Simulation summary

Experimentally, ZnTe (F-43m) has an electronic permittivity of 7.28 (300 K). Calculations on wurtzite ZnTe in P63mc with DFT-PBEsol (remark: doubtful) yield a one-third of the trace of the high-frequency dielectric tensor of 8.779.

With DFT (LDA), we obtain for orthorhombic ordered Sn₀.₁₂₅Si₀.₈₇₅ in #25 a computed band gap of 0.28 eV.

With HSE06@PBE, we obtain for YAlGa2N4 in I-4 (+1.6% uniaxial strain along [001]) a computed lowest direct bandgap of 3.689 eV.

With LAK, we obtain for hexagonal W₅Mo₂N₇ in #187 (P = 6 GPa) a cell volume per atom of 10.2 Å3/atom.

With PBEsol0, we obtain for rhombohedral Li₂TaNbO₆ in #146 a computed band gap of 5.66 eV.

Calculations on orthorhombic CaCdS₂O₈ in #38 with PBE0@PBE yield a computed lowest direct bandgap of 6.876 eV.

With DFT (LDA), we obtain for K2Mn2O3 in P21/c a net magnetic moment μ of 1.43 μ_B/atom.

When unstrained LaRhGe3 (I4mm) is measured, a = 4.42, c = 10.046 Å (300 K, neutron powder diffraction). Calculations on LaRhGe3 in I4mm (+1.5% biaxial strain in the (110) plane) with DFT-r2SCAN yield a lattice parameter a of 4.444 Å, a cell length c of 10.23 Å, a theoretical density of 7.560 g/cc, a mean nearest-neighbour distance of 2.593 Å, a minimum first-shell distance around La of 3.195 Å and a d_max from La to its first coordination shell of 3.588 Å.

With DFT-PBE, we obtain for orthorhombic TaNb₂N₃ in #71 (P = 4 GPa) a cell volume per atom of 10.7 Å3/atom.

Calculations on tetragonal YInN₂ in #129 (+0.8% uniaxial strain parallel to [110]) with DFT-PBE yield an average strain perpendicular to the loading direction of -0.196 %.

With DFT (LDA), we obtain for monoclinic HfPtSe₂Te₂ in #6 a computed band gap of 0.00 eV.

With DFT-PBEsol, we obtain for InScN2 in P-4m2 (-1% biaxial strain in the (001) plane) a computed band gap of 1.21 eV.

With r2SCAN+D3(BJ), we obtain for 2H-NbTe₂ a bulk modulus K of 37 GPa.

With DFT-PBEsol, we obtain for cubic WSi₂ in #225 a density of states within about 0.2 eV of the Fermi energy of 0.730 states/eV per atom, a mean magnitude of the group velocity on the Fermi surface of 5.040 10⁵ m/s and a ΔE (vs. P6222 phase) of 852.3 meV per atom.

Calculations on trigonal AgTlSe₂ in #156 with DFT-PBE yield an E_form of -0.16 eV per atom.

With DFT-PBE, we obtain for monoclinic Ta₃WC₄ in #12 ((001) biaxial strain, ε = -1.5%) a lattice parameter a of 10.27 Å, a cell parameter along the b axis of 3.097 Å, a cell length c of 5.521 Å, a theoretical density of 14.89 g/cc, a mean nearest-neighbour distance of 2.192 Å and a minimum first-shell distance around C of 2.190 Å.

With DFT-PBE, we obtain for BaSrGa8 in C2/m (-2% uniaxial strain along [100]) a cell volume per atom of 22.5 Å3/atom.

With PET-MAD-S 1.6 (machine-learned potential), we obtain for rhombohedral Au₃AsS₃ in #161 an E_form of -0.11 eV per atom.

With DFT-PBEsol, we obtain for monoclinic ScTaO₄ in #4 (remark: without LO-TO splitting) an ω_max(Γ) of 814 cm⁻¹.

With DFT-PBEsol, we obtain for orthorhombic Ti₃VO₈ in #65 ((100) biaxial strain, ε = +2.4%) a maximum site-projected spin moment of 0.848 μB, a strain-induced change in total energy of 19.94 meV per atom and a direction-averaged in-plane stress σip (positive for tension) of 12.77 GPa.

With AM05, we obtain for orthorhombic Pb₂Hf₂N₃F₃ in #47 a cell volume per atom of 14.5 Å3/atom.

When TaO2F (Pm-3m) is measured, the optical gap is 4.1 eV (powder, diffuse reflectance). With GW (G0W0 from PBE), we obtain for tetragonal TaO₂F in #123 a computed lowest direct bandgap of 4.223 eV.

Calculations on hexagonal HfSiC₂ in #186 (cell parameters taken from TiSiC₂) with DFT-HSE06 yield a computed band gap of 1.64 eV.

Experimentally, PdSi (Pnma) has a formation enthalpy of -57.8 kJ/mol. With DFT-PBEsol, we obtain for orthorhombic PdSi in #59 an E_form of -0.59 eV per atom.

Calculations on K3Mo2Cl9 in P63/mmc (+1.2% biaxial strain in the (0001) plane) with DFT-PBE yield a maximum site-projected spin moment of 1.612 μB, a strain-induced change in total energy of 0.324 meV per atom and a direction-averaged in-plane stress σip (positive for tension) of 0.300 GPa.

Calculations on triclinic CuMnRh₂F₁₂ in #2 with PET-OMat-S (machine-learned potential) (remark: not the ground state; without LO-TO splitting) yield an ω_max(Γ) of 534 cm⁻¹.

Calculations on rhombohedral ordered Mg₀.₇₅Zn₀.₂₅O in #166 (+0.5% uniaxial strain parallel to [0001]) with SevenNet-0 (machine-learned potential) yield a cell volume per atom of 9.8 Å3/atom.

Calculations on tetragonal perovskite PbTiO₃ with PBE0 yield a computed lowest direct bandgap of 4.612 eV.

Calculations on tetragonal Fe₂Co₃Au₃ in #99 with DFT (LDA) yield a density of states within about 0.2 eV of the Fermi energy of 0.801 states/eV per atom, a spin polarization P close to the Fermi level of -58.84 % and a maximum site-projected spin moment of 2.830 μB.

Calculations on triclinic H₁₂CuGeN₂O₆ in #2 with r2SCAN+D3(BJ) yield a cell volume per atom of 6.9 Å3/atom.

Calculations on monoclinic Li₆S₂HI in #5 with DFT-PBEsol yield a CBM effective mass of 0.45 m_0.

Calculations on orthorhombic CsRbSnBrI₅ in #44 with DFT-PBEsol yield a lattice parameter a of 8.077 Å, a cell parameter along the b axis of 8.106 Å, a cell length c of 11.31 Å, a theoretical density of 4.714 g/cc and a mean nearest-neighbour distance of 3.069 Å.